## monoclinic Bi4GeSnTe8 [C2/m, #12]
HSE06@PBE results
theoretical band gap: 0.85 eV

## Si
PBE0@PBE results
theoretical band gap: 1.71 eV
measured: band gap = 1.14 eV (diamond, 298 K)

## orthorhombic GeNiPtSi [Pmm2, #25], (110)-oriented surface, 7.1 Å thick layer
DFT-PBE results
theoretical band gap: 0.00 eV

## Al2InP3, slab cut parallel to the (010) plane, ~12 Å slab cut parallel to the {110} planes of the cubic parent structure
PBE+D3(BJ) results
theoretical band gap: 1.13 eV

## BaAlSiH [P3m1], (11-20) surface, 6.5 Å film
DFT-PBEsol results
theoretical band gap: 0.00 eV

## Cs2I6Sn double perovskite
B3LYP results
theoretical band gap: 1.35 eV

## cubic Cu2O [Pn-3m, #224], (111)-oriented surface, 5.0 Å thick layer
DFT-PBE results
theoretical band gap: 0.74 eV
measured: bulk Cu2O (Pn-3m): band gap = 2.2 eV (direct)

## Ru3Ni [Pmmm], (110) surface, 6.5 Å film
DFT-PBE results
theoretical band gap: 0.00 eV

## antiferrodistortive O3SrTi
DFT-HSE06 results
theoretical band gap: 3.35 eV
measured: band gap = 3.22 eV (perovskite, single crystal, 8 K, photoluminescence)

## trigonal CdMgSSe [P3m1, #156], (11-20)-oriented surface, 10.4 Å thick layer
PBE0@PBE results
theoretical band gap: 3.54 eV

## gamma-N4Si3
HSE06@PBE results
theoretical band gap: 4.75 eV
measured: band gap = 5.05 eV (γ, spinel, direct)

## monoclinic In4SSe3 [C2/m, #12], two-dimensional (2D) nanosheet, 1L
HSE06@PBE results
theoretical band gap: 2.44 eV

## 1T-HfSe2, two-dimensional (2D) nanosheet, 3 ML
DFT-HSE06 results
theoretical band gap: 1.05 eV
measured: bulk HfSe2 (P-3m1): band gap = 1.1 eV

## InAlGa2P4 [Cm], (010) surface, 9.9 Å film
DFT-PBE results
theoretical band gap: 1.52 eV

## zircon-type HfO4Si
HSE06@PBE results
theoretical band gap: 7.49 eV
measured: HfO4Si (amorphous): band gap = 6.0 eV

## rutile ZnF2 [P42/mnm], (001) surface, 7.9 Å film
HSE06@PBE results
theoretical band gap: 5.87 eV
measured: bulk ZnF2 (P42/mnm): band gap = 7.0 eV

## tetragonal Mg2O3Zn [I4/mmm, #139], (001)-oriented surface, 12.7 Å thick layer
DFT-PBE results
theoretical band gap: 2.20 eV

## cubic AgTl [Pm-3m, #221]
r2SCAN+D3(BJ) results
theoretical band gap: 0.00 eV

## wurtzite AlP [P63mc, #186], (11-20)-oriented surface, 5.8 Å thick layer
DFT (LDA) results
theoretical band gap: 1.23 eV
measured: bulk AlP (F-43m): band gap = 2.45 eV (300 K, indirect absorption edge)

## monoclinic AlAs2Ga3P2 [Cm, #8], (010)-oriented surface, 9.9 Å thick layer
HSE06@PBE results
theoretical band gap: 1.55 eV

## GeSiO4 [P21], (100) surface, 4.3 Å film
HSE06@PBE results
theoretical band gap: 6.25 eV

## trigonal CdHgSe3Zn [P3m1, #156], (11-20)-oriented surface, 10.5 Å thick layer
DFT-HSE06 results
theoretical band gap: 1.87 eV

## tetragonal CdMoO6Te [P-421m, #113], two-dimensional (2D) nanosheet, 1L
HSE06@PBE results
theoretical band gap: 4.61 eV
measured: bulk CdMoO6Te (tetragonal, P-421m): band gap = 3.59 eV

## orthorhombic OSn [Pnma, #62], two-dimensional (2D) nanosheet, 4 ML
DFT (LDA) results
theoretical band gap: 1.62 eV
measured: OSn (P4/nmm): optical gap = 4.2 eV (nanostructure, 1 layer, electron energy-loss onset)

## cubic InLi2Pd [F-43m, #216]
LDA (VWN) results
theoretical band gap: 0.00 eV

## monoclinic Pb6S3SeSn4Te6 [C2, #5]
DFT-PBE results
theoretical band gap: 0.00 eV

## Sr3GaN3 [P63/m], (0001) surface, 10.7 Å film
DFT-PBE results
theoretical band gap: 0.78 eV

## Al2AsP [P3m1], (11-20) surface, 7.8 Å film
HSE06@PBE results
theoretical band gap: 2.44 eV

## cubic PtSiV [F-43m, #216], (110)-oriented surface, 8.1 Å thick layer
DFT (LDA) results
theoretical band gap: 0.00 eV

## Al2NP [P3m1], (11-20) surface, 10.5 Å film
DFT-HSE06 results
theoretical band gap: 1.81 eV

## double perovskite Ba2O6TaY [Fm-3m, #225], (110)-oriented surface, 11.9 Å thick layer
DFT-PBEsol results
theoretical band gap: 2.52 eV
measured: bulk Ba2O6TaY (Fm-3m): band gap = 4.6 eV (powder, diffuse reflectance)

## monoclinic AlGaIn2N4 [Pm, #6]
DFT-PBEsol results
theoretical band gap: 0.89 eV